(11-20)-oriented AlB2-type chromium diboride surface, film 7.4 angstroms in thickness by PBE => density of states within about 0.2 eV of the Fermi energy 0.585 states/eV per atom, electron spin polarization in an energy window around E$_{F}$ -10.18 %, maximum site-projected spin moment 0.611 μB
4H-tin disulfide (space group #186), two-dimensional crystal, 1 monolayer by HSE06@PBE => computed direct band gap 2.665 eV; vs experiment: bulk SnS2 (P-3m1): smallest direct gap 2.88 eV (optical measurement)
bcc iron by PBE => unit-cell parameter a 2.831 Å, crystal density 8.170 g cm⁻³, average distance from each atom to its closest neighbor 2.452 Å, shortest interatomic distance 2.452 Å; vs experiment: a = 2.87 Å (approximate), density 7.86 g/cm³ (pure)
(0001)-oriented scandium oxide surface (space group #167), film 9.6 angstroms in thickness by r2SCAN => surface energy γ 1.5 J/m²